[PBEsol] 3R-AgAlO2, H_O, 1 in 14: calculated largest energy gap near the Fermi level = 1.716 eV, calculated energy separation between the highest filled and lowest empty states = 0.000 eV [observed: undoped AgAlO2 (3-layer polytype, R-3m): band gap 3.2 eV (powder, diffuse reflectance)]
[PBEsol] AsAuN2V4(11-20) [P-6m2, No. 187], 7.5 Å film: surface energy σ = 2.04 J/m^2
[PBE0@PBE] beta-cristobalite-type GeO2 [I-42d]: calculated lowest direct bandgap = 6.771 eV [observed: GeO2 (rutile, P42/mnm): band gap 4.68 eV]
[BEEF-vdW] Ge4La3Pt4 [Immm, No. 71]: density of electronic states g(E) within roughly 0.4 eV on either side of the Fermi level = 0.666 states/eV per atom
[LDA] Co2Ga4Zr3 [P-6, No. 174], Mn_Co (next to 3 Ga and 6 Zr), 1 in 6: density of electronic states g(E) within roughly 0.4 eV on either side of the Fermi level = 0.509 states/eV per atom
[PBEsol] NbPtCu [P-6m2], (11-20) surface, 4.3 Å film: density of electronic states g(E) within roughly 0.2 eV on either side of the Fermi level = 1.032 states/eV per atom
[PBEsol] CNO2Sc4 [I4/mmm, No. 139]: C33 = 434.8 GPa, C44 = 144.9 GPa, Poisson's ratio (Voigt–Reuss–Hill average) = 0.193, polycrystalline P-wave velocity = 9.490 km s⁻¹, transverse wave speed cT in a polycrystalline solid = 5.852 km s⁻¹, Debye temperature derived from elastic moduli = 858.8 K
[HISS] AgAuCa6 [I4/mmm, No. 139]: density of electronic states g(E) within roughly 0.4 eV on either side of the Fermi level = 0.704 states/eV per atom
[revTPSS] Sc2Te3 [P21/m], (010) surface, 10.1 Å film (remark: doubtful: it includes the strain energy of another functional's geometry): surface energy σ = 0.60 J/m^2
[HSE06] CuInY [P-62m, No. 189] (remark: doubtful: it includes the strain energy of another functional's geometry): ΔEf = -0.52 eV atom⁻¹
[TM] CoScZn [P31m, No. 157]: density of electronic states g(E) within roughly 0.4 eV on either side of the Fermi level = 0.777 states/eV per atom
[GAM] Be2SSe [P-4m2, No. 115], As_S, 25% As (remark: doubtful): M_tot per cell = 0.446 μB, maximum spin magnetic moment on a single atom = 0.114 μB